Computed values

Nb₈Ca₃Sr₅Si₄O₂₈ (P1, No. 1) by HSE06 → theoretical direct band gap 2.12 eV
Rb₂AsSe₂ (C2/m, No. 12) by HSE06+D3 → theoretical direct band gap 2.05 eV, theoretical density 4.06 g/cm3
fluorite CdF₂ (Fm3̄m, No. 225) by HSE06 → theoretical direct band gap 5.80 eV [experiment: smallest direct gap = 8.7 eV]
Ru₂LaBa₃O₉ (P6₃/mmc, No. 194) by HSE06 → theoretical direct band gap 1.78 eV
WSi₂N₄ (P6₃/mmc, No. 194) by HSE06 → theoretical direct band gap 3.00 eV, theoretical E_gap with SO coupling 2.55 eV
NbAlTe₂Br₅ (C2/m, No. 12) by HSE06 → theoretical direct band gap 1.37 eV, theoretical E_gap with SO coupling 1.33 eV
SnNiScLi (F4̄3m, No. 216) by HSE06 → theoretical direct band gap 1.13 eV, theoretical E_gap with SO coupling 0.61 eV
Ba₂GeO₄ (Pnma, No. 62) by HSE06 → theoretical direct band gap 5.94 eV, theoretical E_gap with SO coupling 5.93 eV
GaO₂H₂Cl (Cc, No. 9) by HSE06 → theoretical direct band gap 4.83 eV, theoretical E_gap with SO coupling 4.80 eV
AlPt₂Hf₂Sb (I4̄2d, No. 122) by HSE06 → theoretical direct band gap 1.35 eV, theoretical E_gap with SO coupling 1.24 eV
LaGeTaO₆ (P312, No. 149) by r2SCAN → theoretical direct band gap 4.00 eV
Th₂N₂Te (I4/mmm, No. 139) by HSE06 → theoretical direct band gap 2.38 eV
Sn₂HfLa₂Pb₆Te₁₃ (P1̄, No. 2) by HSE06 → theoretical direct band gap 1.55 eV
10H-SiC (P3m1) by HSE06+D3 → theoretical direct band gap 4.58 eV, theoretical density 3.31 g/cm3, decomposition energy (negative if stable) -351 meV atom⁻¹ [experiment: SiC (3C, F-43m): smallest direct gap = 6.0 eV (298 K); SiC (phase not stated): density = 3.2 g/cm³ (fibre)]
Zr₂N₂Po (P4₂/nmc, No. 137) by HSE06 → theoretical direct band gap 1.07 eV, theoretical E_gap with SO coupling 0.42 eV
AgKGeF₆ (P312, No. 149) by HSE06 → theoretical direct band gap 5.03 eV, theoretical E_gap with SO coupling 4.88 eV, theoretical density 3.52 g/cm3, decomposition energy (negative if stable) 2 meV atom⁻¹
Ag₃AuIn₂S₆O₂₄ (P1̄, No. 2) by r2SCANh → theoretical direct band gap 1.90 eV, theoretical density 4.52 g/cm3, decomposition energy (negative if stable) 20 meV atom⁻¹
Na₈K₁₀Ge₁₆O (P1, No. 1) by HSE06 → theoretical direct band gap 1.36 eV, theoretical density 2.71 g/cm3, decomposition energy (negative if stable) 31 meV atom⁻¹
CaGdLuO4 (Pnma) by HSE06 → theoretical direct band gap 4.95 eV, theoretical E_gap with SO coupling 4.78 eV
MoTeF₁₀ (P2₁, No. 4) by HSE06 → theoretical direct band gap 3.42 eV
MoGaO₄ (C2/m, No. 12) by HSE06 → theoretical direct band gap 2.71 eV
spessartine garnet Al₂Mn₃Si₃O₁₂ by HSE06 → theoretical direct band gap 5.44 eV, theoretical density 4.20 g/cm3, decomposition energy (negative if stable) 5 meV atom⁻¹ [experiment: density = 4.15 g/cm³ (spessartine garnet)]
SrO₂ (I4₁/acd, No. 142) by HSE06 → theoretical direct band gap 5.28 eV
AlTlF₆ (R3̄, No. 148) by HSE06 → theoretical direct band gap 5.61 eV